According to EAM (force field), Mo5 Ta3 (space group Im-3m) has an energy of mixing from Mo and Ta in the Im-3m structure of -85.55 meV/atom, a Poisson's ratio (Hill average) of 0.318, a longitudinal speed of sound in a polycrystal of 5.317 km/s, a transverse speed of sound in a polycrystal of 2.745 km/s and an elastic Debye temperature of 360.2 K.
At the DFT-PBE level, a (110)-cut slab of ordered Ta0.5Nb0.5Tc (about 9 Å thick, with Hf for the outermost Ta) (remark: doubtful) shows a density of states within about 0.2 eV of the Fermi level of 0.892 states/eV per atom.
According to SevenNet-0 (machine-learned potential), P2 S1 Si2 (space group Cmc21) has a shear modulus (Hill average) of 23.25 GPa, a Young's modulus (Hill average) of 57.15 GPa, a Poisson's ratio (Hill average) of 0.229, a longitudinal speed of sound in a polycrystal of 5.169 km/s, a transverse speed of sound in a polycrystal of 3.064 km/s and an elastic Debye temperature of 371.3 K.
According to DFT-r2SCAN, ordered Sn0.25Si0.25Ge0.5 (space group R3m) has a density of states within about 0.4 eV of the Fermi level of 0.048 states/eV per atom.
At the MACE-MPA-0 (machine-learned potential) level, ordered Ge0.5Sn0.5O2 (space group P21) shows a volume of 18.2 Å³/atom.
According to DFT-PBEsol, a neutral Cu vacancy in Cu2O (space group Pn-3m) (24-atom cell, O-rich) has a defect formation energy of -0.16 eV.
At the HSE06@PBE level, zincblende AlAs(110) surface (space group F-43m) (10.0 Å film) shows an electron affinity of 4.37 eV. In the lab, AlAs (F-43m) shows an electron affinity of 3.5 eV (approximate value).
At the DFT-PBE level, C1 N4 Ti5 (space group I4/m) shows an energy of formation of -1.59 eV/atom.
According to DFT (LDA), B4 ZnO(10-10) surface (11.2 Å film) has an ionization energy of 6.15 eV. Experiment gives it an ionisation energy of 7.82 eV ((10-10) face).
According to PET-OMat-S (machine-learned potential), ordered Hf0.5Zr0.25Ti0.25N (space group C2/m) has a lowest optical phonon at the zone centre (negative if imaginary) of 116.2 cm⁻¹.
At the DFT (LDA) level, the (100) surface of Zn3SSe2 (space group Cmc21) (5.9 Å film) shows a theoretical band gap of 2.36 eV.
According to DFT (LDA), fluorite-type TiH2 has a density of states within about 0.2 eV of the Fermi level of 0.588 states/eV per atom and a mean Fermi velocity of 1.920 10⁵ m/s.
At the DFT-r2SCAN level, As1 Li1 Se2(110) surface (space group C2/m) (10.8 Å film) shows a theoretical smallest direct gap of 0.681 eV. When bulk As1 Li1 Se2 (Cc) is measured, the optical gap is 1.06 eV (at an unstated temperature).
At the DFT-PBEsol level, As1 In3 P1 Sb1(100) surface (space group Imm2) (8.7 Å film) shows a theoretical band gap of 0.62 eV.
At the DFT-PBE level, C1 N2 Nb1 Ta2 (space group Amm2) shows a volume of 11.8 Å³/atom.
At the LAK level, the (100) surface of PbCaO2 (space group Pmma) (7.4 Å film) shows a theoretical smallest direct gap of 1.866 eV.
According to WC, Co3Al2Fe (space group P-3m1) has a density of states within about 0.4 eV of the Fermi level of 0.430 states/eV per atom, a spin polarisation near the Fermi level of 17.84 %, a largest spin moment on one atom of 2.662 μB and an energy of mixing from CoFe and CoAl in the Pm-3m structure of -12.98 meV/atom.
At the DFT-PBEsol level, Co1 Ge1 Pt1 Si1 (space group Pmn21) shows a density of states within about 0.2 eV of the Fermi level of 0.222 states/eV per atom.
According to DFT-PBEsol, Hf2ZrSi3O12 (space group P1) has an energy of formation of -3.03 eV/atom.
According to rev-vdW-DF2, a sheet of CrOCl (space group Pmmn) (1 layer) has a mean electron mass of 0.97 m_e.
At the DFT-PBE level, Au1 Cu1 Sn2(10-10) surface (space group P-3m1) (7.5 Å film) shows a work function of 4.17 eV.
At the MS2 level, a (11-20)-cut slab of Al1 Ca1 Si1 (about 10 Å thick (on the ordered crystal's own axes), with Sr for the outermost Ca) shows a work function of 3.83 eV.
At the rev-vdW-DF2 level, GeSb2Te4 (space group R3m) shows a lattice constant a of 4.283 Å and a lattice constant c of 41.20 Å.
At the DFT-PBE level, ordered In0.6Al0.4As0.8Sb0.2 (space group Cm) shows a lattice constant a of 7.451 Å, a lattice constant b of 4.304 Å and a lattice constant c of 17.87 Å.